tetragonal PtS by HISS => V/N 18.5 Å3/atom; vs expt.: volume = 18.36 Å³/atom (diffraction)
orthorhombic Lu4P3Sb (space group #65) by DFT (PBEsol) => V/N 21.8 Å3/atom
tetragonal CuAlI4 (space group #82) by r2SCAN meta-GGA => V/N 37.9 Å3/atom
orthorhombic Mg2PN3 (space group #36), +0.5% axial strain in the [001] direction by DFT (PBEsol) => V/N 10.9 Å3/atom; vs expt.: unstrained Mg2PN3 (Cmc21): volume = 10.87 Å³/atom (diffraction)